First-principles data

Q: What does GAM give for Ba2CuSeO6 in Fm-3m?
A: The volume is 13.8 Å³/atom.

Task: estimate the MS-PBEl result for BaSn2 in Fd-3m.
Answer: volume 31.9 Å³/atom
When BaSn2 (P-3m1) is measured, the volume is 34.65 Å³/atom (293 K, diffraction).

Task: estimate the DFT-LDA result for chalcopyrite BeSnP2.
Answer: volume 19.1 Å³/atom

Q: What does PET-OMat-S (machine-learned potential) give for NbZr2C in Cmcm (+2% biaxial strain in the (010) plane)?
A: The volume is 17.1 Å³/atom.